[HSE] La2MgMoO6 [P-1, no. 2]: calculated minimum direct band gap = 1.83 eV
[HSE06+D3] α-F2Pb [Pnma, no. 62]: calculated minimum direct band gap = 5.83 eV, calculated band gap including spin-orbit coupling = 5.21 eV, mass density = 8.56 g/cc, E_compound − E_competing phases = -194 meV per atom [lab value: density = 8240 kg/m³ (orthorhombic, 298 K); F2Pb (CaF2 type, Fm-3m): band gap = 5.0 eV (approximate); F2Pb (Fm-3m): band gap = 5.84 eV (298 K, reflectance)]
[r²SCAN] BiNi2O6Sc [R3, no. 146]: calculated minimum direct band gap = 0.85 eV, calculated band gap including spin-orbit coupling = 0.75 eV
[HSE] ordered Mg0.75Hg0.25S [P-43m, no. 215]: calculated minimum direct band gap = 2.99 eV, calculated band gap including spin-orbit coupling = 2.96 eV, mass density = 3.56 g/cc, E_compound − E_competing phases = 17 meV per atom
[HSE] β-MgMoO4: calculated minimum direct band gap = 5.43 eV, calculated band gap including spin-orbit coupling = 5.39 eV, mass density = 3.79 g/cc, E_compound − E_competing phases = -27 meV per atom [lab value: band gap = 4.97 eV (single crystal, optical absorption edge), optical gap = 4.97 eV (the energy at which the edge's Urbach tails converge, from 100 to 500 K, by optical absorption, on a single crystal)]
[HSE] LiMgO2Rb [C2/m, no. 12]: calculated minimum direct band gap = 5.02 eV
[HSE] CdCu2GeS2Se2 [C2, no. 5]: calculated minimum direct band gap = 1.20 eV, calculated band gap including spin-orbit coupling = 1.18 eV
[HSE06+D3] AlCuSiTe4 [I-4, no. 82]: calculated minimum direct band gap = 2.12 eV, calculated band gap including spin-orbit coupling = 1.11 eV, mass density = 5.49 g/cc, E_compound − E_competing phases = 3 meV per atom [lab value: AlCuSiTe4 (tetragonal): density = 4.86 g/cm³ (calculated from X-ray cell)]
[HSE] Be2P4PbSi [I-4, no. 82]: calculated minimum direct band gap = 1.39 eV, calculated band gap including spin-orbit coupling = 0.57 eV
[HSE] ordered In0.5Ga1.5O3 [Cm, no. 8]: calculated minimum direct band gap = 3.74 eV, calculated band gap including spin-orbit coupling = 3.67 eV [lab value: In0.5Ga1.5O3 (alloy): band gap = 4.55 eV (film); In0.5Ga1.5O3 (alloy, monoclinic beta-Ga2O3 type (dominant), C2/m): band gap = 4.55 eV (film)]
[r²SCANh] Ag2CdSiS4 [Pmn21]: calculated minimum direct band gap = 2.18 eV, mass density = 4.52 g/cc, E_compound − E_competing phases = -14 meV per atom [lab value: band gap = 2.56 eV (powder, diffuse reflectance)]
[HSE] chalcopyrite As2CdSi: calculated minimum direct band gap = 1.43 eV, calculated band gap including spin-orbit coupling = 1.38 eV [lab value: band gap = 1.55 eV (chalcopyrite), band gap = 1.52 eV]
[HSE] 2H-AlCuO2: calculated minimum direct band gap = 3.94 eV, mass density = 5.11 g/cc, E_compound − E_competing phases = -35 meV per atom [lab value: AlCuO2 (rhombohedral, R-3m): density = 5.104 g/cm³ (X-ray)]
[r²SCANh] BiNb4O48P8S4Sc3 [P1, no. 1]: calculated minimum direct band gap = 3.91 eV, calculated band gap including spin-orbit coupling = 3.88 eV, mass density = 3.13 g/cc, E_compound − E_competing phases = 42 meV per atom
[HSE06+D3] GeO6Te2 [P2_1/c, no. 14]: calculated minimum direct band gap = 5.43 eV, calculated band gap including spin-orbit coupling = 5.23 eV, mass density = 5.39 g/cc, E_compound − E_competing phases = 14 meV per atom
[HSEsol] Ba2SnTe3 [C2/c, no. 15], no spin: calculated minimum direct band gap = 2.23 eV, mass density = 5.47 g/cc
[HSE] Ag2GeS2Se2Zn [C2, no. 5]: calculated minimum direct band gap = 1.30 eV, calculated band gap including spin-orbit coupling = 1.27 eV
[HSE] BiNa3O6Zn2 [C2/m, no. 12]: calculated minimum direct band gap = 2.92 eV, calculated band gap including spin-orbit coupling = 2.87 eV
[HSE] AsSe2 [C2]: calculated minimum direct band gap = 1.98 eV
[HSE] O19Ta7Y [P-6c2, no. 188]: calculated minimum direct band gap = 4.87 eV, calculated band gap including spin-orbit coupling = 4.66 eV, mass density = 8.32 g/cc, E_compound − E_competing phases = -4 meV per atom
[HSE] CaMg3O4 [Cmmm]: calculated minimum direct band gap = 5.81 eV
[HSE] Ag2O7W2 [P-1, no. 2]: calculated minimum direct band gap = 2.94 eV, calculated band gap including spin-orbit coupling = 2.82 eV
[HSE] SrAu2SiSe4 [C2221]: calculated minimum direct band gap = 1.75 eV, calculated band gap including spin-orbit coupling = 1.27 eV
[HSE] Cu2MgO4 [I4_1/a, no. 88]: calculated minimum direct band gap = 2.21 eV, mass density = 5.33 g/cc, E_compound − E_competing phases = 186 meV per atom
[HSE] CaO8V3 [C2/m, no. 12]: calculated minimum direct band gap = 2.61 eV
[HSE] BrHSSr [P6_3mc, no. 186]: calculated minimum direct band gap = 5.11 eV
[HSE] SbScTe3 [Pnma, no. 62]: calculated minimum direct band gap = 1.18 eV, calculated band gap including spin-orbit coupling = 0.95 eV
[HSE] CaAl2O4 [P21/c]: calculated minimum direct band gap = 6.35 eV
[HSE] hexagonal perovskite Ba3MgO9Sb2: calculated minimum direct band gap = 4.82 eV
[HSE] BeGeLi2O4 [I-4, no. 82]: calculated minimum direct band gap = 6.53 eV, calculated band gap including spin-orbit coupling = 6.53 eV
[HSE] AlCuSe4Zn2 [I-4, no. 82]: calculated minimum direct band gap = 2.25 eV, calculated band gap including spin-orbit coupling = 2.16 eV
[r²SCAN+rVV10] graphitic OZn: calculated minimum direct band gap = 1.49 eV [lab value: OZn (P63mc): band gap = 3.16 eV (powder, diffuse reflectance)]